Q: What does r2SCANh give for BiNbReO6 (#146)?
A: The average volume per atom is 14 Å^3/atom.

Task: estimate the r2SCAN result for LaFe4Ga8 (#139).
Answer: incompressibility 98 GPa

Q: What does r2SCAN give for Ni6Ga3SiAs2 (Pmn21)?
A: The elastic shear modulus is 61 GPa and the Young's modulus of elasticity is 161 GPa.

Q: What does optB86b-vdW give for TlSe-type thallium indium diselenide?
A: The calculated band gap is 0.6 eV.
When it is measured, the band gap is 1.2 eV (indirect).

Task: estimate the r2SCAN result for Na3BP2O8 (#15).
Answer: magnetic moment 0.0 μB per atom

Q: What does r2SCAN+rVV10 give for Pd2HfTaSe6 (#12)?
A: The enthalpy of formation is -0.9 eV atom⁻¹.

Q: What does r2SCAN+rVV10 give for ZnInTe (#156)?
A: The calculated density is 5.91 g cm⁻³, the formation energy with respect to competing phases is 76 meV/atom, the cohesion energy is 2.56 eV atom⁻¹ and the DOS at E_F is 0.17 per eV per atom.

Task: estimate the HSE06+D3 result for FeReF7 (#15).
Answer: magnetic moment 0.0 μB per atom

Task: estimate the r2SCAN result for Cr3Co7Ga6 (P4/mmm) (remark: the magnetic order is undecided).
Answer: largest atom-resolved magnetic moment 2.20 Bohr magnetons, spontaneous magnetization 0.21 T and absolute value of the spin polarization at E_F 43 %

Task: estimate the r2SCAN+rVV10 result for 1T'''-MoS2 (P31m).
Answer: enthalpy of formation -0.8 eV atom⁻¹
When MoS2 (P63/mmc) is measured, the formation enthalpy is -64.96 kcal/mol.

Task: estimate the r2SCAN result for ZrTiVMn3 (#186).
Answer: elastic shear modulus 65 GPa and Young's modulus of elasticity 149 GPa

Q: What does r2SCAN+rVV10 give for the (101) surface plane of In2GeS (#122)?
A: The surface energy per unit area is 0.7 J m-2.

Q: What does r2SCAN+DMFT at 600 K with a fixed double counting give for Li2NiN (#63) (double counting: fixed, bands: r2scan, kelvin: 600)?
A: The magnetic-ion contribution to the states at the poorer edge of the DMFT gap (0 if there is no gap or a wide band sets it) is 0.00 %.

Task: estimate the r2SCAN result for W2CuSn (Pm).
Answer: magnetic moment 0.0 μB per atom

Q: What does G₀W₀@HSE06 give for digallium pentatelluride (#87)?
A: The lowest direct HSE06+G0W0 bandgap is 1.76 eV and the excess of the smallest direct quasiparticle bandgap over the fundamental one in one-shot GW from HSE06 is 0.03 eV.
In the lab, Ga2Te5 (I4/m) shows a smallest direct gap of 1.36 eV (film, optical absorption corrected for scattering).

Q: What does r2SCAN give for MnHfO3 (R-3)?
A: The calculated band gap is 3.2 eV.

Q: What does r2SCAN+rVV10 give for the (001) surface plane of CuIn4O3(OH)9 (#1)?
A: The surface energy per unit area is 1.0 J m-2.

Q: What does r2SCAN give for Ni3AlSn (#36)?
A: The enthalpy of formation is -0.4 eV atom⁻¹.

Q: What does r2SCAN+rVV10 give for Hf3BN5 (#14)?
A: The average volume per atom is 12 Å^3/atom.

Q: What does r2SCAN give for CaAlO2 (#1)?
A: The calculated density is 3.21 g cm⁻³, the formation energy with respect to competing phases is 63 meV/atom, the cohesion energy is 5.80 eV atom⁻¹ and the DOS at E_F is 0.05 per eV per atom.

Q: What does r2SCAN give for Mg3Sc2N4 (#194)?
A: The calculated band gap is 1.6 eV.

Q: What does r2SCAN give for MnNb2N3 (#182)?
A: The calculated band gap is 0.0 eV.

Q: What does PBEsol give for Mn2Ga (#139)?
A: The average volume per atom is 11 Å^3/atom.

Task: estimate the r2SCAN result for CaZnSn2 (#123).
Answer: average volume per atom 26 Å^3/atom

Q: What does r2SCAN give for Nb3Mn20C6 (#225)?
A: The elastic shear modulus is 92 GPa and the Young's modulus of elasticity is 226 GPa.

Task: estimate the HSE06 result for CaMgRe2O6 (#26).
Answer: largest atom-resolved magnetic moment 1.33 Bohr magnetons, spontaneous magnetization 0.00 T and energy change from FM to the most stable non-FM ordering -262 meV per magnetic atom

Task: estimate the r2SCAN result for BaCaPtAs2 (C2/m) (no spin).
Answer: average volume per atom 26 Å^3/atom

Task: estimate the r2SCAN+rVV10 result for Te2Se2O3 (#190).
Answer: magnetic moment 0.0 μB per atom

Q: What does r2SCAN+rVV10 give for Y4CN2 (#91)?
A: The magnetic moment is 0.0 μB per atom.

Task: estimate the r2SCAN result for Zr2Ge (Fddd).
Answer: calculated density 7.02 g cm⁻³, cohesion energy 5.87 eV atom⁻¹ and DOS at E_F 0.428 per eV per atom

Task: estimate the HSE06 result for ferric titanate (#63).
Answer: calculated band gap 3.5 eV
Experimentally, it has a band gap of 2.18 eV.

Q: What does r2SCAN give for Fe3Co3Pt2 (Amm2)?
A: The calculated density is 12.01 g cm⁻³, the formation energy with respect to competing phases is 62 meV/atom, the cohesion energy is 5.14 eV atom⁻¹ and the DOS at E_F is 0.44 per eV per atom.